Volume: calculated and measured

hollandite-type KV4O8. Calculations give 11.06 Å³/atom with r2SCAN and 11.16 Å³/atom with HSE06. In the lab it is 11.13 Å³/atom (diffraction).

K3V5O14 (P31m). Calculations give 14.9 Å³/atom with r2SCAN+U, 14.89 Å³/atom with r2SCAN and 14.33 Å³/atom with r2SCAN+rVV10. Experiment gives 14.72 Å³/atom (100 K, diffraction).

C3H9Cl2PPt (P21/c). Calculations give 11.8 Å³/atom with r2SCAN+rVV10. In the lab it is 12.46 Å³/atom (293 K, diffraction).

NaLi3SiO4 (I41/a). Calculations give 10.05 Å³/atom with r2SCAN. Measurements give 10.20 Å³/atom (293 K, diffraction).

Cs7NbIn3As5 (P-1). Calculations give 38.72 Å³/atom with r2SCAN+rVV10. Measurements give 38.95 Å³/atom (diffraction).

C11H8N2 (Cc). Calculations give 9.28 Å³/atom with r2SCAN+rVV10. In the lab it is 9.74 Å³/atom (150 K, diffraction).

C4H6MnO5 (Pna21). Calculations give 9.8 Å³/atom with r2SCAN+U+rVV10. Measurements give 9.87 Å³/atom (293 K, diffraction).

Cd2AsCl2 (P21/c). Calculations give 26.11 Å³/atom with r2SCAN, 25.47 Å³/atom with r2SCAN+rVV10 and 27.48 Å³/atom with PBE. In the lab it is 25.63 Å³/atom (diffraction).